Simulation summary

We ran DFT (r2SCAN) on monoclinic La4Pd5Cu2 [P2/m] and found that its volume is 22.2 Å³/atom.
We ran r2SCAN+rVV10 on trigonal AgScSe2 [P-3m1] and found that its volume is 21.4 Å³/atom.
We ran r2SCAN+rVV10 on hexagonal Ge2Sb2Te5 [P-3m1] and found that its volume is 30.2 Å³/atom.
We ran r2SCAN+rVV10 on monoclinic Cs2WO4 [C2/m] and found that its volume is 22.4 Å³/atom.
We ran DFT (r2SCAN) on orthorhombic Cd2PbAs4 [Pnma] and found that its volume is 27.1 Å³/atom.
We ran DFT (r2SCAN) on Er5P4Se [Immm] and found that its volume is 22.2 Å³/atom.
We ran DFT (r2SCAN) on CuAl2-type Ta2Ni [I4/mcm] and found that its volume is 15.4 Å³/atom. Measurements on it find a volume of 15.55 Å³/atom (diffraction).
When rhombohedral RbSr3Pt8 [R3m] is calculated with DFT (r2SCAN), the volume is 20.1 Å³/atom.
We ran r2SCAN+U on rhombohedral ordered Mg0.5Cd0.5FeTiP3O12 [R3] and found that its volume is 12.4 Å³/atom.
We ran DFT (r2SCAN) on monoclinic GdLu3S6 [P21/m] and found that its volume is 22.2 Å³/atom. Experimentally, it has a volume of 22.55 Å³/atom (diffraction).
We ran r2SCAN+rVV10 on NaZr2(PO4)3 [R-3c] and found that its volume is 14.1 Å³/atom. Measurements on it find a volume of 14.15 Å³/atom (diffraction).
We ran HSE06+D3 on tetragonal ordered CuGa0.5Al0.5S2 [I-4] and found that its volume is 18.1 Å³/atom.